DFT results

Co7CuO8 (R-3m, #166), at the lattice parameters of LiCo7O8 by AM05 → largest spin moment on one atom 2.355 μB
Al4N3P (Pm, #6), +1.5% biaxial strain in (001), no Poisson relaxation by DFT-PBE → calculated band gap 0.50 eV
ReNb3S4Se4 (P3m1, #156) by PBE+D3(BJ) → formation energy -0.83 eV/atom
ScLiAs2O7 (C2, #5) by DFT-PBE (remark: doubtful) → hole mass (harmonic mean over directions) 3.832 m_e
GeSi2O6 (C2, #5), (001) plane strained biaxially by -0.8% by PET-OMAD-S (machine-learned potential) → energy relative to the unstrained cell 0.411 meV/atom, mean in-plane stress, positive in tension -0.614 GPa
In2PAs (P3m1, #156) by DFT-r2SCAN → lowest optical phonon at the zone centre (negative if imaginary) 38.09 cm⁻¹
δ′-NbN by DFT-r2SCAN → elastic Debye temperature 757.4 K; vs lab value: NbN (phase not stated): Debye temperature = 309 K
ZrSiC2 (P3m1, #156), (0001) plane strained biaxially by +2% by MACE-MPA-0 (machine-learned potential) → energy relative to the unstrained cell 8.161 meV/atom, mean in-plane stress, positive in tension 4.693 GPa
open-framework Si (Si24) (Cmcm, #63) by DFT-PBEsol → density 2.162 g/cm³, mean distance to the nearest neighbour 2.339 Å, lattice constant a 3.825 Å, lattice constant b 10.69 Å, lattice constant c 12.65 Å, shortest distance from Si to another atom 2.335 Å; vs lab value: density = 2.163 g/cm³ (Si24), a = 3.815, b = 10.684, c = 12.628 Å (single crystal, 100 K, single-crystal X-ray diffraction, on the paper's own axes)
ZrHfO4 (I4_1/a, #88) by rVV10 → mean electron effective mass 0.87 m_e
CoCdO2 (Pmmm, #47) by vdW-DF-C09 → volume 11.3 Å³/atom
Ga2B2N3As (Pmm2, #25), under an applied pressure of 2 GPa by rVV10 → hole mass (harmonic mean over directions) 1.218 m_e
Ge2SSe, nanosheet by DFT-PBEsol → ionization energy 4.41 eV
Hg2ZnN2 (I4/mmm) by PET-MAD-S 1.6 (machine-learned potential) (remark: without LO-TO splitting) → highest zone-center phonon frequency 639 cm-1
GaCl2 (Pnna, #52), (001) plane strained biaxially by +1.5% by PET-OMat-S (machine-learned potential) → volume 32.4 Å³/atom; vs lab value: unstrained GaCl2 (Pnna): volume = 27.92 Å³/atom (diffraction)
PdBa2O3 (Immm, #71) by DFT-PBEsol → density of states within about 0.2 eV of the Fermi level 0.155 states/eV per atom
Ge2SbGaTe5 (P3m1, #156) by DFT-r2SCAN (remark: doubtful: it includes the strain energy of another functional's geometry) → formation energy -0.07 eV/atom
wurtzite GaP (P6_3mc, #186), (0001) plane strained biaxially by -0.75% by PET-OMAD-S (machine-learned potential) → energy relative to the unstrained cell 1.297 meV/atom, mean in-plane stress, positive in tension -1.405 GPa
Ba2BiIrO6 (Fm-3m) by AM05 (remark: doubtful: it includes the strain energy of another functional's geometry) → formation energy -1.67 eV/atom
Ca2TiSnO6 (P4/mmm) by rigid-ion Morse (force field) (remark: without LO-TO splitting) → highest zone-center phonon frequency 836 cm-1
AuScGe (P6_3mc, #186) by LAK (remark: doubtful: it includes the strain energy of another functional's geometry) → formation energy -0.66 eV/atom
NbWO4 (I-4m2) by DFT-PBEsol (remark: without LO-TO splitting) → highest zone-center phonon frequency 616 cm-1
Al4Ni3Co (P4/mmm, #123), under an applied pressure of 3 GPa by SevenNet-0 (machine-learned potential) → volume 11.7 Å³/atom
SnCSi2O8 (Imm2, #44) by DFT-PBEsol → volume 9.9 Å³/atom
D03-ordered AlFe3 by DFT (LDA) → volume 11.0 Å³/atom
Ga2PBi (R3m), -3% uniaxial strain along [0001] by SevenNet-l3i5 (machine-learned potential) → volume 26.0 Å³/atom
NbWS4 (P-3m1, #164) by vdW-DF-cx (remark: doubtful) → density of states within about 0.4 eV of the Fermi level 0.352 states/eV per atom
ZnMn (Pm-3m, #221) by WC → density of states within about 0.2 eV of the Fermi level 0.493 states/eV per atom, mean Fermi velocity 2.901 10⁵ m/s, spin polarisation near the Fermi level -43.33 %, largest spin moment on one atom 2.878 μB; vs lab value: Mn0.50Zn0.50 (alloy, β1, CsCl type, Pm-3m): ordered moment = 3.4 μB (for Mn, canted, total Mn moment, neutron diffraction)
alpha-GeSe, ε_[001] = -4.5%, uniaxial by rev-vdW-DF2 → mean electron effective mass 0.23 m_e
cubic CdKF3 (Pm-3m, #221) by DFT-PBEsol (remark: doubtful) → hole mass (harmonic mean over directions) 0.966 m_e
fluorite-type NbH2 (Fm-3m) by DFT-r2SCAN → volume 7.8 Å³/atom; vs lab value: volume = 7.92 Å³/atom (diffraction)
SnZrSe4 (P2/m, #10), at the lattice parameters of TiSnSe4 by DFT (LDA) → density of states within about 0.2 eV of the Fermi level 0.272 states/eV per atom